DFT results

formula; symmetry; case; method; theoretical Eg [eV]; experiment
nickel monosilicide; Pmmn, No. 59; [010]–[100] shear strain: +3.6%; HSEsol; 0.00; unstrained NiSi (Pnma): band gap 0 eV (a metal, no gap)
Sc2NbSbO8; Cmmm; -; AM05; 1.45; -
Cu2CdSiTe4; Aem2; -; DFT (PBEsol); 0.00; -
As2OS2; C2/m, No. 12; -; GW (G0W0@PBEsol); 2.03; -
NiPd2Fe; P4/mmm, No. 123; (001) biaxial strain, ε = +2%; DFT (PBEsol); 0.00; -
6H-Ba3SrTa2O9; -; external pressure of 9 GPa; B3PW91; 5.96; -
Hf2AuAl; I4/mmm, No. 139; -; HSE06 hybrid DFT; 0.00; -
hafnium triselenide; Cmcm, No. 63; (010) biaxial strain, ε = +1%; DFT-LDA; 0.24; unstrained HfSe3 (ZrSe3 type, P21/m): optical gap 1.02 eV (diffuse reflectance spectroscopy)